formula & symmetry & system & method & cell volume per atom [A^3/atom] & expt. \\
\hline
monoclinic AuCu3Sn4 & C2, No. 5 & -1% equibiaxial strain in (001) & DFT-r2SCAN & 19.5 & - \\
trigonal In3P2As & P3m1, No. 156 & - & DFT-PBE & 27.8 & - \\
Mo & Fm-3m & - & AM05 & 15.5 & Mo (Im-3m): volume 15.58 Å³/atom (diffraction) \\
Cs2Pb2Br5I & Cmmm & - & DFT (LDA) & 39.7 & - \\
fcc Pm & - & - & DFT (LDA) & 30.7 & - \\
orthorhombic Fe5Co2 & Fmmm, No. 69 & - & DFT-PBE & 11.5 & - \\
Cs2Cu2TiSe4 & P42/mcm & -1% biaxial strain in the (001) plane & PET-MAD-S 1.6 (machine-learned potential) & 27.2 & unstrained Cs2Cu2TiSe4 (P42/mcm): volume 27.08 Å³/atom (153 K, diffraction) \\
rhombohedral Pd3In3Sn2 & R3m, No. 160 & - & PET-MAD-S 1.6 (machine-learned potential) & 21.6 & - \\
rhombohedral Co8Ge5Si3 & R3, No. 146 & at 3 GPa & PET-MAD-S 1.6 (machine-learned potential) & 11.2 & - \\
trigonal Ti3W3Al2C4 & P-3m1, No. 164 & -2.25% equibiaxial strain in (10-10) & PET-MAD-S 1.6 (machine-learned potential) & 12.0 & - \\
tetragonal TiRu2Al & P4/mmm, No. 123 & uniaxial [001] strain of +3% & DFT-PBE & 14.4 & - \\
orthorhombic Mg6SeTe5 & Cmmm, No. 65 & +1.6% equibiaxial strain in (001) & DFT (LDA) & 25.6 & - \\
tetragonal SrAg2Si2 & I4/mmm, No. 139 & at 4 GPa & DFT (LDA) & 18.4 & SrAg2Si2 (I4/mmm) at ambient pressure: volume 20.11 Å³/atom (diffraction) \\
monoclinic In3GaTe2Se2 & C2, No. 5 & - & DFT-PBEsol & 27.8 & - \\
hexagonal LaPt5 & P6/mmm, No. 191 & -3% equibiaxial strain in (0001) & DFT-PBEsol & 17.6 & unstrained LaPt5 (P6/mmm): volume 18.42 Å³/atom (diffraction) \\
zinc-blende CdTe & F-43m & - & r2SCAN+D4 & 34.8 & volume 34.01 Å³/atom (diffraction) \\